HSE06 gives CoGd6Te2 (P-62m) (-3% uniaxial strain along [0001], other dimensions held) (remark: doubtful) a computed band gap of 0.00 eV.
rigid-ion Morse (force field) predicts that Zn2SiO4-V (Imma) (+3% biaxial strain in the (001) plane) has a volume of 9.9 Å³ per atom. When unstrained Zn2SiO4 (Imma) is measured, the volume is 9.90 Å³/atom (diffraction).
rMS-RPBEl predicts that RhIn2 (Fm-3m) has a formation energy of -0.30 eV per atom.
r²SCAN+D3(BJ) predicts that YInAl2O6 (Cm) has a mean electronic relative permittivity of 3.698 and a long-wavelength refractive index (mean over directions) of 1.923.
r²SCAN+D3(BJ) gives CH3F2NOS (P-1) a lattice constant a of 5.079 Å, a lattice constant b of 6.195 Å, a lattice constant c of 6.910 Å, a density of 1.916 g/cm³, a mean distance to the nearest neighbour of 1.310 Å and a shortest distance from O to its first shell of neighbours of 1.415 Å. When it is measured, a = 5.22, b = 6.383, c = 7.041 Å (single crystal, 140 K, single-crystal X-ray diffraction, on the paper's own axes).
PBEsol predicts that tetragonal WO3 (P4/ncc) (-0.75% uniaxial strain along [001]) (remark: doubtful: the reference from which the result counts may be unsound) has a mean transverse strain of -1.015 %.
r2SCAN predicts that SrTi2O4 (Cmcm) (on the lattice of CaTi2O4) has a mean distance to the nearest neighbour of 2.041 Å and a mean distance from the Sr site to its 6 nearest neighbours of 2.434 Å.
PBEsol gives Ca4SrTe5 (R-3m) a volume of 32.2 Å³ per atom.
r2SCAN predicts that Pb3Se4 (C2/m) has a formation energy of -0.42 eV per atom.
r2SCAN gives L12 FePt3 (Pm-3m) (+1.6% uniaxial strain along [111]) (remark: not the ground state) a volume of 14.8 Å³ per atom. In experiments on unstrained FePt3 (Pm-3m), the volume is 14.42 Å³/atom (diffraction).
N12 gives CoPtSn8 (C222) a density of states within about 0.2 eV of the Fermi level of 0.510 states/eV per atom.
rev-vdW-DF2 predicts that CdTe (R-3m) has an electron effective mass of 0.12 electron masses. In the lab, CdTe (zincblende, F-43m) shows an electron mass of 0.11 m_e (300 K).